Simulation summary

PBEsol run on La₂PtAgZn₄ (Amm2, orthorhombic) finished: atomic volume = 20 Å³ per atom
PBEsol run on Zr₂AgAuZn₂ (Amm2, orthorhombic) finished: atomic volume = 17 Å³ per atom
r²SCAN run on NbW₄Mo (C2/m, monoclinic), ε_[010] = -3%, uniaxial finished: atomic volume = 16 Å³ per atom
MACE-MPA-0 (machine-learned potential) run on RhPt₅ (Cmmm, orthorhombic), biaxially strained by +3% in the (010) plane finished: atomic volume = 16 Å³ per atom
r²SCAN run on ordered In₀.₈Al₀.₂P₀.₈Sb₀.₂ (Imm2, orthorhombic), ε_[010] = +0.75%, uniaxial finished: atomic volume = 26 Å³ per atom
r²SCAN run on AgAuCuSbTe₄ (P222, orthorhombic) finished: atomic volume = 27 Å³ per atom
PET-OMat-S (machine-learned potential) run on ordered LiBa₀.₅Ca₀.₅Bi (P3̄m1, trigonal) finished: atomic volume = 30 Å³ per atom
PET-MAD-S 1.6 (machine-learned potential) run on Ti2MoAl2 (C2/m) finished: atomic volume = 16 Å³ per atom
r²SCAN run on Tl₂Na₂TiTe₄ (C222, orthorhombic) finished: atomic volume = 42 Å³ per atom
MACE-MPA-0 (machine-learned potential) run on BaGaAl (P4/nmm, tetragonal) finished: atomic volume = 29 Å³ per atom
r²SCAN run on NbRhSb (F-43m) finished: atomic volume = 20 Å³ per atom
PET-MAD-S 1.6 (machine-learned potential) run on Ba8ZnCd3 (C2/m) finished: atomic volume = 46 Å³ per atom
r²SCAN+D3(BJ) run on CsK₂P (Fm3̄m, cubic) finished: atomic volume = 32 Å³ per atom
r²SCAN run on CsKNaLuF₆ (I4̄, tetragonal) finished: atomic volume = 17 Å³ per atom
SCAN0 run on cubic antiperovskite Ca3GeO (Pm-3m), +1.5% uniaxial strain along [001] finished: atomic volume = 21 Å³ per atom [measured: unstrained Ca3GeO (Pm-3m): volume 21.14 Å³/atom (diffraction)]
r²SCAN+D3(BJ)-ATM run on Sr2ZrTiO6 (C2/m), +0.8% biaxial strain in the (001) plane finished: atomic volume = 13 Å³ per atom